Within r2SCAN+rVV10, TeOF2 (Pnna) is found to have a calculated minimum direct band gap of 3.55 eV and a calculated band-gap energy (incl. SOC) of 3.47 eV.
Rb2AcNpTe4 (No. 10) was studied in DFT-HSE06, where its calculated minimum direct band gap equals 2.01 eV.
Bi2NiRhO6 (No. 14) was studied in DFT-HSE06, where its calculated minimum direct band gap equals 0.54 eV.
Cd4Te3Se (No. 25) was studied in DFT-HSE06, where its calculated minimum direct band gap equals 1.39 eV, its calculated band-gap energy (incl. SOC) equals 1.15 eV and its calculated smallest direct gap including spin–orbit coupling (SOC) equals 1.15 eV.
SrGa2Te4 (No. 66) was studied in DFT-HSE06, where its calculated minimum direct band gap equals 1.23 eV, its calculated band-gap energy (incl. SOC) equals 0.85 eV and its calculated smallest direct gap including spin–orbit coupling (SOC) equals 1.16 eV. As measured, SrGa2Te4 (I4/mcm) has a band gap of 0.93 eV (powder, 295 K, diffuse reflectance).
Sr2ThS4 (No. 55) was studied in DFT-HSE06, where its calculated minimum direct band gap equals 3.54 eV, its calculated band-gap energy (incl. SOC) equals 3.41 eV and its calculated smallest direct gap including spin–orbit coupling (SOC) equals 3.49 eV.
Within r2SCAN+U, Cs2PuCl6 (P-3m1) is found to have a calculated minimum direct band gap of 1.66 eV and a calculated band-gap energy (incl. SOC) of 1.53 eV.
Cs2Pa3IrO12 (No. 12) was studied in DFT-HSE06, where its calculated minimum direct band gap equals 1.21 eV.
Ba2NiPoO6 (C2/m) was studied in DFT-HSE06, where its calculated minimum direct band gap equals 2.09 eV and its calculated band-gap energy (incl. SOC) equals 2.12 eV.
Within DFT-HSE06, Cs2MoF7 (No. 15) is found to have a calculated minimum direct band gap of 2.35 eV.
CsKCrO4 (P21/m) was studied in DFT-r2SCAN, where its calculated minimum direct band gap equals 3.50 eV.
Within DFT-HSE06, anticotunnite caesium selenide is found to have a calculated minimum direct band gap of 2.93 eV and a calculated band-gap energy (incl. SOC) of 2.87 eV.